First-principles data

γ-tin nitride, neutral V(Sn) (4-fold site), 28-site supercell / r2SCAN (remark: doubtful) / largest local spin magnetic moment μ_spin: 0.584 μB
Ba1 Bi1 Li1 (11-20) surface (space group P-6m2), d_slab = 7.3 Å / PBE / WF: 3.16 eV
Ga2 In5 N7 (space group R3m) / GFN1-xTB (tight binding) / C44: 32.15 GPa
Ba2Pd4PNSb2 (space group P4mm) / PBEsol (remark: doubtful) / average DOS within approximately ±0.4 eV of the Fermi level: 0.447 states/eV per atom
ordered Si₀.₅Sn₀.₅ (0 0 1) surface (space group Pmma), H-terminated 12.2 Å slab / rSCAN / electron affinity χ: 4.12 eV
IrTe2 (space group C2/m) / PBEsol / a: 19.96 Å / lattice parameter b: 4.021 Å / lattice constant c: 5.290 Å / calculated density: 10.50 g/cc / nearest-neighbor distance averaged over all atoms: 2.625 Å / conventional-cell β: 90.72 deg [measured: a = 19.945, b = 3.996, c = 5.313 Å (powder XRD, on the paper's own axes); IrTe2 (P-3m1): density = 10.3 g/cm³ (X-ray density)]
hafnium diselenide (space group P6₃/mmc), two-dimensional structure, N = 3 layers / LDA / E_vac − E_VBM: 6.05 eV
Ga3PAs2 (space group P63mc), (10-10) surface, 3.4 Å film / HSE06@PBE / electron affinity χ: 3.10 eV
ordered W₀.₅Mo₀.₅ (0 1 0) surface (space group Cmmm), d_slab = 18.0 Å / r2SCAN / surface energy per unit area: 3.29 J/m²
S2 Se4 Sn3, two-dimensional structure / SCAN (remark: doubtful) / E_vac − E_VBM: 6.52 eV
Ge1 Ir1 Pt1 Si1 (0 1 0) surface (space group Pmc2₁), d_slab = 12.2 Å / PBEsol / average DOS within approximately ±0.2 eV of the Fermi level: 0.211 states/eV per atom
Nb1 S4 Sn1 (space group C2/m), two-dimensional structure, 1-layer slab / PBE+D3(BJ) / formation energy per atom: -0.68 eV per atom
ordered Si₁.₅Ge₁.₅N₄ (space group R-3m) / MACE-MPA-0 (machine-learned potential) / bulk modulus B_0: 247 GPa
Cd3SSe2 (space group I-4m2), (100) surface, 8.6 Å film / PBE / electron affinity χ: 4.39 eV
I1 P1 Zr1 (space group P3m1) / PET-OMat-S+D3(BJ) (machine-learned potential) / lowest ω_opt(Γ) (< 0 if imaginary): 92.02 cm-1
ordered LiAl₀.₅In₀.₅Te₂ (space group I-4) / HSE06 / calculated E_gap: 2.64 eV